- AgCuAs2S2 (Pmc21), +1.6% uniaxial strain along [100]: PBEsol cell volume per atom 21 A^3/atom
- Pb5Hg3S4Se4 (R3m): r²SCAN cell volume per atom 33 A^3/atom
- Li5Ta3Cr3 (Cmcm): PBE cell volume per atom 16 A^3/atom
- MnIrIn2 (Fm-3m), at 3 GPa: PBE cell volume per atom 17 A^3/atom
- SiCO4 (Cmmm), at a pressure of 20 GPa: PBEsol+D3(BJ)-ATM cell volume per atom 7 A^3/atom
- Zn2SbI (P-6m2): PET-OMAD-S (machine-learned potential) cell volume per atom 24 A^3/atom
- NiMoP2 (P63/mmc), +1.2% strain applied along the [0001] axis: LDA cell volume per atom 13 A^3/atom
- YSc2In2N5 (R-3m), +1% biaxial strain in the (11-20) plane: MACE-MPA-0 (machine-learned potential) cell volume per atom 13 A^3/atom
- lead zirconium oxide (P4mm): PBEsol cell volume per atom 14 A^3/atom [lab value: PbZrO3 (Pbam): volume = 14.25 Å³/atom (300 K, diffraction)]
- AlIn3As4 (P-43m): LDA cell volume per atom 26 A^3/atom
- TiTa2Nb2Ru5 (P4/mmm), at 7.5 GPa: r²SCAN cell volume per atom 15 A^3/atom
- NaAlSi (P4/nmm), +2.25% equibiaxial strain in (001): PET-OMat-S (machine-learned potential) cell volume per atom 22 A^3/atom [lab value: unstrained NaAlSi (P4/nmm): volume = 21.03 Å³/atom (diffraction)]